DFT results

r²SCAN+DMFT at 600 K with a fixed double counting, paramagnetic run on orthorhombic CoFe3La2Ge4 (C222), double counting: fixed, bands: r2scan, kelvin: 600 finished: PM-state E_gap (DMFT) = 0.0 eV, largest long-time local moment (z component, paramagnetic DMFT) = 0.90 Bohr magnetons, largest DMFT instantaneous on-site magnetic moment (z component) = 2.03 Bohr magnetons
r²SCAN run on orthorhombic Y2Sr3Si3 (Pnma) finished: calculated density = 3.69 g cm⁻³, decomposition energy (negative if stable) = 169 meV/atom, cohesive energy = 3.91 eV atom⁻¹, density of states at the Fermi energy = 0.04 per eV per atom
HSE run on orthorhombic FeAsTe (P21212) finished: theoretical band gap = 1.39 eV
r²SCAN run on orthorhombic CuTaSi (001) surface (Pnma) finished: surface energy per unit area = 2.48 J m-2
r²SCAN+U run on monoclinic MoGa3O6 (Cm) finished: heat of formation = -2.11 eV atom⁻¹
r²SCAN+U run on cubic Fe4CoZnO8 (F-43m) finished: maximum local magnetic moment = 4.01 Bohr magnetons, magnetization = 1.31 T, energy gain of the FM state over the most stable alternative spin configuration = -57 meV per magnetic atom [experimental value: Co0.5Zn0.5Fe2O4 (alloy, Fd-3m): saturation moment per atom 0.8286 μB (nanostructure, 4 K, VSM to 10 T)]
r²SCAN run on hexagonal TaTi2B6 (P6/mmm) finished: G = 258 GPa, Young's modulus E = 592 GPa
r²SCAN+rVV10 run on tetragonal GeIr2O7 (P42/mnm) (remark: the magnetic order is undecided) finished: magnetic moment = 0.02 μB/atom
r²SCAN+rVV10 run on CaLaThB3N6 (P-1) finished: calculated density = 6.02 g cm⁻³, decomposition energy (negative if stable) = -29 meV/atom, cohesive energy = 6.64 eV atom⁻¹
r²SCAN+rVV10 run on triclinic Co2BPSe6 (P-1) finished: mean atomic volume = 18.9 Å³ per atom
r²SCAN run on Fe2Ge (Pbcm) finished: calculated density = 8.04 g cm⁻³, cohesive energy = 4.36 eV atom⁻¹, density of states at the Fermi energy = 0.638 per eV per atom
r²SCAN run on orthorhombic Fe5CuN4 (Cmc21) finished: calculated density = 6.00 g cm⁻³, decomposition energy (negative if stable) = 85 meV/atom, cohesive energy = 4.68 eV atom⁻¹, density of states at the Fermi energy = 0.22 per eV per atom
r²SCAN run on monoclinic Ag2Ca2SiO5 (C2/m) finished: mean atomic volume = 14.8 Å³ per atom
r²SCAN run on triclinic AlNiCo3Si3 (21-1) surface (P1), spin polarization neglected finished: surface energy per unit area = 2.14 J m-2
r²SCAN run on hexagonal GaFe3Hf3Ge2 (P-62m) finished: G = 76 GPa, Young's modulus E = 194 GPa
GGA-PBEsol run on tetragonal Fe2YGe2 (I4/mmm) finished: incompressibility = 135 GPa
r²SCAN run on orthorhombic Ag2Ca2O3 (Cmme), spin polarization neglected finished: heat of formation = -1.80 eV atom⁻¹
r²SCAN run on orthorhombic Ga2CoLa5 (Pbam) finished: mean atomic volume = 28.9 Å³ per atom
r²SCAN run on orthorhombic HfSi3 (Pmma) finished: mean atomic volume = 18.2 Å³ per atom
r²SCAN+U+rVV10 run on rhombohedral TiNi2BiO6 (R3) finished: mean atomic volume = 11.1 Å³ per atom
r²SCAN run on orthorhombic Ni2Mn2SiAs (Pmc21) finished: G = 61 GPa, Young's modulus E = 159 GPa
r²SCAN+rVV10 run on orthorhombic MgBaS2 (203) surface (Pnma) finished: surface energy per unit area = 0.71 J m-2
HSE run on orthorhombic GaCuCs2I6 (Imm2) finished: theoretical smallest direct band-gap energy E_g,dir = 1.83 eV
r²SCAN run on orthorhombic WZn3O6 (Pna21) finished: magnetic moment = 0.00 μB/atom